Calculated properties

1. HgCd2SeTe2 [Imm2, no. 44]: PET-MAD-S 1.6+D3(BJ) (machine-learned potential) atomic volume 33 Å³ per atom
2. BaCaNb2O6 [Fm-3m, no. 225], constrained to the BaSrNb2O6 lattice: PBEsol density of states within about 0.2 eV of the Fermi energy 0.255 states/eV per atom, Voigt–Reuss–Hill shear modulus 82.76 GPa, Young's modulus (Voigt–Reuss–Hill average) 215.3 GPa, second-order elastic constant C11 349.6 GPa, second-order elastic constant C12 95.37 GPa, second-order elastic constant C44 61.68 GPa
3. MgCd2Se3 [I-4m2]: LDA atomic volume 26 Å³ per atom
4. hexagonal NiSe [P6_3/mmc, no. 194]: PBEsol formation energy -0.3 eV/atom [measured: NiSe (phase not stated): formation enthalpy -14.1 kcal/mol (298 K)]
5. GeGa2Se2Te2 [R-3m, no. 166]: rVV10 density of states within about 0.2 eV of the Fermi energy 0.501 states/eV per atom
6. MgCdGe2O4 [P4mm, no. 99]: rev-vdW-DF2 directionally averaged hole effective mass (harmonic mean) 1.222 m_0
7. Si5C4Ge [Imm2], -0.75% biaxial strain in the (001) plane: r2SCAN largest Ge–ligand distance in the first coordination shell 2.283 Å, strain along the (001) plane normal 0.570 %
8. CdCl2-type NiCl2 [R-3m, no. 166], -3% equibiaxial strain in (0001): r2SCAN+rVV10 (remark: without LO-TO splitting) ω_max(Γ) 295 1/cm
9. CdBiO2Cl [P21/m], -1% uniaxial strain along [001]: PBE+D3(BJ) a 6.109 Å, b-axis lattice constant 4.217 Å, c 7.529 Å, ρ_calc 6.773 g/cm³, mean NN distance 2.255 Å, d_min(Cl–first shell) 2.534 Å [measured: CdBiO2Cl (P21/m): a = 7.588, b = 4.14, c = 6.059 Å (293 K, powder X-ray diffraction, on the paper's own axes)]
10. CaCu5-type LaNi5: vdW-DF atomic volume 15 Å³ per atom [measured: volume 14.42 Å³/atom (diffraction)]
11. Cu2GaAlO4 [P-3m1, no. 164]: PBEsol atomic volume 10 Å³ per atom
12. Pb3Ge [C2/m]: PBE density of states within about 0.2 eV of the Fermi energy 0.563 states/eV per atom
13. CdAl2HfO6 [P-3m1, no. 164], +3% equibiaxial strain in (0001): PBE low-frequency dielectric constant 18
14. epsilon-TiH2, -1% equibiaxial strain in (110): revPBE (remark: without LO-TO splitting) ω_max(Γ) 1323 1/cm
15. Ca3NAs [Pm-3m]: PBE directionally averaged hole effective mass (harmonic mean) 0.197 m_0
16. TaTi2C2Si [P-6m2]: SevenNet-0 (machine-learned potential) Voigt–Reuss–Hill shear modulus 90.86 GPa, Young's modulus (Voigt–Reuss–Hill average) 237.6 GPa, second-order elastic constant C11 317.1 GPa, second-order elastic constant C12 139.2 GPa, second-order elastic constant C13 159.4 GPa, second-order elastic constant C33 301.6 GPa
17. NaAuTe [P6_3/mmc, no. 194]: PET-OMat-S (machine-learned potential) formation energy -0.5 eV/atom
18. NbW2Mo [Pm, no. 6]: PBEsol ρ_calc 14.45 g/cm³, mean NN distance 2.739 Å
19. In3AlP3Bi [Amm2, no. 38]: LAK density of states within about 0.2 eV of the Fermi energy 0.140 states/eV per atom
20. LaYPt4Si4 [P4mm, no. 99]: r2SCAN (remark: doubtful: it includes the strain energy of another functional's geometry) formation energy -1.2 eV/atom
21. γ-Si3N4: LDA (remark: doubtful: it includes the strain energy of another functional's geometry) total-energy difference E − E_P31c 49.66 meV/atom
22. GaVS4 [Cmmm], at 12 GPa: PBEsol a 7.608 Å, b-axis lattice constant 7.868 Å, c 3.287 Å, ρ_calc 4.201 g/cm³, mean NN distance 2.251 Å, largest Ga–ligand distance in the first coordination shell 2.377 Å
23. HfO2 [P4_2/nmc, no. 137], +1% equibiaxial strain in (001): LDA computed Eg^dir 4.436 eV [measured: unstrained HfO2 (monoclinic, P21/c): smallest direct gap 5.61 eV (powder, 300 K, diffuse reflectance)]
24. NbCo6Ge4Si2 [P-6m2, no. 187]: PET-OMat-S (machine-learned potential) (remark: without LO-TO splitting) ω_max(Γ) 425 1/cm